Bi₁₂GeO₂₀ (space group I23)
functional: HSEsol
bulk modulus B: 66 GPa
experiment: bulk modulus 63.3 GPa

rock-salt quicklime
functional: AM05
bulk modulus B: 111 GPa
experiment: bulk modulus 105.9 GPa (polycrystal, 298 K, adiabatic)

Ti₃GeC₂ (space group P6₃/mmc)
functional: PBE+D3
bulk modulus B: 191 GPa
experiment: bulk modulus 169 GPa (sound velocities)

tetragonal germania
functional: r2SCAN+D3
bulk modulus B: 258 GPa
experiment: bulk modulus 265 GPa (rutile type, K' fixed at 4, high-pressure X-ray diffraction)

beta-GaS (space group P63/mmc)
functional: MS2
bulk modulus B: 17 GPa
experiment: bulk modulus 37 GPa

alpha-zirconium (space group P6₃/mmc)
functional: PET-OMAD, Reuss's bound at 300 K, on a structure that the potential relaxed and DFT didn't
bulk modulus B: 86 GPa
experiment: bulk modulus 89 GPa

jamesonite (FePb₄Sb₆S₁₄)
functional: r2SCAN+D3
bulk modulus B: 36 GPa

thallium arsenic selenide (Tl₃AsSe₃) (space group R3m)
functional: RPBE
remark: it relaxed far from the starting structure
bulk modulus B: 2 GPa

rutile tin dioxide, on the r2SCAN structure
functional: AFQMC, under hydrostatic pressure
remark: in a supercell of 12 atoms, carried to the infinite crystal by the RPA
bulk modulus B: 212 GPa
experiment: bulk modulus 200 GPa (cassiterite, isothermal)

C54 TiSi2 (space group Fddd)
functional: B3LYP
bulk modulus B: 135 GPa
experiment: bulk modulus 148.9 GPa (single crystal, Hill average of Nakamura's measured elastic constants)

AlTa₄C₃ MAX phase
functional: revTPSS
bulk modulus B: 249 GPa
experiment: bulk modulus 261 GPa (powder, anvil cell compression)

trigonal magnesium bismuthide
functional: r2SCAN+D3
bulk modulus B: 43 GPa
experiment: bulk modulus 38.4 GPa (resonant ultrasound spectroscopy)

cesium-I, on the r2SCAN structure
functional: RPA
bulk modulus B: 2 GPa
experiment: bulk modulus 2 GPa (measurement temperature between 1 and 300 K)

manganese bismuth telluride (Bi₂MnTe₄) (space group R3̄m)
functional: rVV10
bulk modulus B: 35 GPa

LiYF4 (space group I41/a)
functional: rev-vdW-DF2
bulk modulus B: 83 GPa
experiment: bulk modulus 81 GPa

cubic yttria
functional: vdW-DF2
bulk modulus B: 130 GPa
experiment: bulk modulus 148.9 GPa (polycrystal, 99.7% dense, ultrasonic)